GaIn3Se2Te2 [P3m1], +3% biaxial strain in the (0001) plane by HSE06@PBE (remark: doubtful: the step to a band edge, which was taken from another method's bands, may not hold here) → calculated band gap Eg 0.0 eV
HgSSeZn [P3m1], at 1 GPa by r²SCAN → calculated band gap Eg 0.7 eV
Ba2LaNbO6 [Amm2], at 7.5 GPa by r²SCAN → calculated band gap Eg 1.9 eV
LiZn3B [P6/mmm], at 6 GPa by WC → calculated band gap Eg 0.0 eV
ordered Ge0.5Si0.5O2 [C2] by HSE06@PBE → calculated band gap Eg 5.9 eV
Cs2LiS4V [Fddd] by GGA-PBEsol → calculated band gap Eg 1.6 eV
O6PbSrTi2 [I-42m], +4.5% biaxial strain in the (001) plane by vdW-DF-cx → calculated band gap Eg 1.7 eV [experiment: Pb0.5Sr0.5TiO3 (alloy): optical gap = 3.55 eV (film)]
Hf3N4Nb [Pm-3m] by LDA → calculated band gap Eg 0.0 eV
AlTi [Cmcm] by GGA-PBE → calculated band gap Eg 0.0 eV [experiment: AlTi (phase not stated): band gap = 0 eV (metallic, no gap)]
ordered Zr0.25Hf0.75Si [Pm], on the lattice of ZrTi3Si4 by GGA-PBEsol → calculated band gap Eg 0.0 eV
AlGa2InP4 [P-4m2] by HSE06 → calculated band gap Eg 2.1 eV
ordered Hf0.25Zr0.75O2 [P-4m2], +1.5% biaxial strain in the (100) plane by PBE0@PBE → calculated band gap Eg 6.8 eV
ordered W0.5Mo0.5Se2 [P-6m2], +1% biaxial strain in the (0001) plane by r²SCAN → calculated band gap Eg 0.9 eV [experiment: W0.5Mo0.5Se2 (monolayer, P63/mmc): optical gap = 1.57 eV (monolayer, 300 K, photoluminescence)]
NbSi2V [Pmmm] by revPBE → calculated band gap Eg 0.0 eV
S2YZr [R-3m], at 6 GPa by LDA → calculated band gap Eg 0.0 eV
M-type O4TaY by rev-vdW-DF2 → calculated band gap Eg 4.1 eV [experiment: optical gap = 5.0 eV (single crystal, absorption edge from Tauc plots of polarized transmittance)]
Ga8S3Se3Te2 [P3m1] by optB88-vdW → calculated band gap Eg 0.2 eV
Pb2SeTe [C2/m], R-3m order by PBE0 → calculated band gap Eg 1.4 eV [experiment: PbSe0.5Te0.5 (alloy, Fm-3m): band gap = 0.3 eV (300 K, optical gap)]
Au4O3S3 [C2] by HSE06@PBE → calculated band gap Eg 1.2 eV
Cu2SnS3 [Cm], Cm order by HSE03 → calculated band gap Eg 0.0 eV
PbSiCSn [Pmm2] by rSCAN → calculated band gap Eg 0.0 eV
GePt3Si3Zr [Pm] by LAK → calculated band gap Eg 0.0 eV
Cd2SSe [P-4m2], +3% biaxial strain in the (110) plane, other dimensions held by HSE06@PBE → calculated band gap Eg 1.3 eV
AlLu4NbO10 [Cc] by HSE03 → calculated band gap Eg 4.8 eV